Formula, Symmetry, Case, Theory, Remark, Result, measured
cubic thulium nitride, No. 225, -, HSE06 hybrid DFT, 4f levels left out, calculated energy gap 1.00 eV, -
orthorhombic NbWSe4, No. 59, -, rev-vdW-DF2, -, formation enthalpy -0.70 eV atom⁻¹, -
Ti3P-type Ta3Si, -, -, r2SCAN meta-GGA, -, "principal plasma energy ratio ħω_p,mid/ħω_p,max 0.89; integrated solar absorptance A_sol of an optically flat surface 42 %; daylight transmittance at a film thickness of 10 nm 20 %; quasi-static Q_LSPR (−ε_1/ε_2) at 633 nm 0.00; reflectance at 633 nm 54 %; ΔR between polarizations at 633 nm 3 points", -
orthorhombic HoBiS3, No. 62, -, HSE06 hybrid DFT, 4f levels left out, calculated energy gap 2.33 eV, -
monoclinic Pr2OS2, No. 14, -, r2SCAN+rVV10, -, density 5.49 g/cm³; energy relative to the most stable decomposition products 4 meV per atom, -
1T-tin diselenide, -, -, r2SCAN+rVV10, -, "a-axis lattice thermal conductivity at 300 K (r2SCAN, phonon BTE) 9.68 W/(m·K); component of the lattice thermal conductivity tensor along b at 300 K (DFT-r2SCAN, BTE) 9.68 W/(m·K); lattice thermal conductivity along [001] at 300 K obtained by solving the BTE with r2SCAN force constants 1.50 W/(m·K); phonon mean-free-path at a normalised accumulated thermal conductivity of 0.5 at 300 K (Peierls–Boltzmann equation, r²SCAN) 31.4 nm; κ_L (avg., isotopically pure, 300 K, r2SCAN-BTE) 7.09 W/(m·K); relative weight of four-phonon processes in the scattering of heat-conducting phonons at 300 K (r2SCAN Boltzmann transport) 4.9 %", "thermal conductivity = 6.9 W/(m K) (single crystal, in the basal plane, 300 K, laser flash), thermal conductivity = 0.9 W/(m K) (single crystal, along c, 300 K, laser flash)"
orthorhombic NaCu2O2, No. 62, -, r2SCAN+rVV10, -, total magnetic moment per atom 0.00 μB per atom, -
orthorhombic BaSr2UN4, No. 42, -, r2SCAN meta-GGA, -, density 6.75 g/cm³; energy relative to the most stable decomposition products 19 meV per atom; cohesion energy 4.99 eV atom⁻¹, -
orthorhombic MgSn2O5, No. 63, -, r2SCANh, -, formation enthalpy -2.09 eV atom⁻¹, -
orthorhombic NaInSn2, No. 19, -, r2SCAN meta-GGA, -, "a-axis lattice thermal conductivity at 300 K (r2SCAN, phonon BTE) 1.05 W/(m·K); component of the lattice thermal conductivity tensor along b at 300 K (DFT-r2SCAN, BTE) 0.74 W/(m·K); lattice thermal conductivity along [001] at 300 K obtained by solving the BTE with r2SCAN force constants 0.78 W/(m·K); phonon mean-free-path at a normalised accumulated thermal conductivity of 0.5 at 300 K (Peierls–Boltzmann equation, r²SCAN) 26.7 nm; κ_L (avg., isotopically pure, 300 K, r2SCAN-BTE) 0.86 W/(m·K); relative weight of four-phonon processes in the scattering of heat-conducting phonons at 300 K (r2SCAN Boltzmann transport) 12.6 %", -
trigonal Er2Pd3In, No. 164, -, r2SCAN meta-GGA, -, phonon-limited electrical resistivity at 300 K in the lowest-resistivity direction 27.36 uOhm cm, -
orthorhombic Li2CdSnS4, No. 31, -, "AMSET without the carriers' screening of phonons (r2SCAN's bands fitted to HSE06's, with spin-orbit coupling)", -, AMSET-calculated mobility at 300 K for a hole concentration of 10¹⁹ cm⁻³ 5 cm²/Vs, -
K2Mg5In3, I4/mmm, -, r2SCAN with the coupling to phonons, -, Sommerfeld constant from r2SCAN with any spin-orbit coupling correction included 8.84 mJ/(mol K²), -
SrGa2Te4, Cccm, -, Boltzmann equation in r2SCAN, -, "off-diagonal share of the lattice thermal conductivity at 300 K from r2SCAN Boltzmann transport 5.26 %; ratio of maximum to minimum directional lattice thermal conductivity at 300 K from the Boltzmann transport equation with the r2SCAN functional 2.08; worst-direction phonon thermal conductivity k_ph at 300 K (Boltzmann transport, r2SCAN) 1.13 W/(m·K); average relative linewidth ⟨Γ/ω⟩ at 300 K from the r2SCAN phonon Boltzmann equation 1.58 %; r2SCAN BTE lattice thermal conductivity at 300 K, averaged over x, y and z 1.54 W/(m·K); average lattice thermal conductivity at 300 K for a grain size of 20 nm (r2SCAN) 0.775 W/(m·K)", -
auricupride (Cu3Au), -, (100) surface, r2SCAN meta-GGA, -, γ_surf 1.54 J/m2, -
langasite-type La3Zn3Ge2SbO14, -, (11-21) surface, r2SCAN meta-GGA, -, γ_surf 1.03 J/m2, -
hexagonal TaWS4, No. 187, -, "r2SCAN, from the optical spectrum", -, ħω_p (Drude) 2.31 eV, -
orthorhombic HgGa2Se3, No. 51, -, r2SCAN meta-GGA, -, shear modulus of elasticity 13 GPa; elastic modulus 37 GPa, -
arsenopyrite-type RuAsS, -, -, r2SCAN meta-GGA, -, calculated energy gap 1.01 eV, "optical gap = 1.2 eV (arsenopyrite type, 298 K, approximate, diffuse reflectance)"
monoclinic AgCdAlTe3, No. 8, -, "r2SCAN, of the electrons alone, at long wavelengths", -, birefringence Δn 0.030; index of refraction 2.776, -
hexagonal CaTaB4, No. 191, -, r2SCAN meta-GGA, -, avg. imaginary dielectric constant from band-to-band transitions (800–2500 nm) 12.1; ⟨σ_abs⟩/V over the 700–1350 nm band for a small sphere in H₂O 4.2 μm² per μm³; ⟨σ_abs⟩/V over the 400–700 nm band for a small sphere in H₂O 15.8 μm² per μm³, -
trigonal bismuth telluroiodide, No. 156, -, r2SCAN+D4, -, lattice thermal conductivity along the most conductive direction at 300 K (dispersion-corrected r2SCAN) 3.1 W/(m·K), -
tetragonal MgBeSi2As4, No. 82, -, r2SCANh, -, calculated energy gap 1.91 eV, -
cubic TaTc, No. 221, (110) surface, r2SCAN meta-GGA, -, γ_surf 3.23 J/m2, -
orthorhombic MgGaAl, No. 62, (210) surface, r2SCAN meta-GGA, -, electron work function 3.98 eV, -
triclinic Cu3MgV4O14, No. 1, temperature: 300, Boltzmann equation in the hybrid HSE06, without scattering by spins, "direction-averaged lattice thermal conductivity κ_lat at 300 K from the HSE06 phonon BTE 2.01 W/(m·K); smallest principal value of the HSE06 BTE lattice thermal conductivity tensor at 300 K 1.12 W/(m·K); lattice thermal conductivity anisotropy ratio κ_max/κ_min at 300 K (BTE, HSE06) 2.25", -
orthorhombic Ti3Mn, No. 71, -, "r2SCAN, with independent particles", -, film extinction coefficient at 365 nm 3.43; index of refraction of the film at 365 nm 2.93, -
trigonal Ti2GeO6, No. 162, -, HSE06 hybrid DFT, -, HSE06 birefringence at 193 nm 0.131; index of refraction at λ = 193 nm (HSE06) 2.02, -
monoclinic scandium disilicate, No. 14, -, QSGW with the vertex, -, QP energy gap at the vertex-corrected QSGW level 9.09 eV; vertex-corrected QSGW direct band gap 9.09 eV, -
orthorhombic Pt5ZnAl2, No. 65, -, G₀W₀@r2SCAN, -, excited-electron lifetime at 2 eV from one-shot GW 11.1 fs; electron IMFP at 2 eV (G0W0) 10.3 nm; electron IMFP at 5 eV (G0W0) 3.2 nm; G0W0 hole lifetime at 2 eV 10.4 fs; inelastic mean free path (IMFP) of 2 eV holes from G₀W₀ 2.6 nm, -
rhombohedral Zn3Al2, No. 166, -, linear response in r2SCAN, -, electron-phonon coupling constant λ 0.43, -
hexagonal tungsten carbide, No. 187, -, HSE06 with spin-orbit coupling, -, "energy distance of the closest Weyl or Dirac node from E_F (HSE06) 0.15 eV; HSE06 separation of the Weyl nodes closest to the Fermi level 0.063 Å⁻¹; minimum bandgap over a sphere centred on the nearest Weyl or Dirac node, calculated with HSE06 0.003 eV; log₁₀(n_e/cm⁻³) at 300 K from HSE06 21.0", -